{"formula": "Hf3S5Te", "sg": "P31m", "xc": "r2SCAN+rVV10", "remark": "without LO-TO splitting", "top zone-centre optical mode [cm-1]": 319}
{"formula": "B20 CoSi", "xc": "r2SCAN", "remark": "without LO-TO splitting", "top zone-centre optical mode [cm-1]": 446, "observed": "highest zone-centre phonon 420 cm⁻¹ (single crystal, infrared reflectivity)"}
{"formula": "Sr6S5Te", "sg": "C2/m, #12", "case": "lattice fixed to that of Ba6S5Te", "xc": "PET-OMAD-S (machine-learned potential)", "remark": "without LO-TO splitting", "top zone-centre optical mode [cm-1]": 190}
{"formula": "ordered Hf0.5Ti0.5Nb4", "sg": "Cmmm, #65", "case": "+3% (010) biaxial strain", "xc": "PET-MAD-S 1.6 (machine-learned potential)", "remark": "without LO-TO splitting", "top zone-centre optical mode [cm-1]": 211}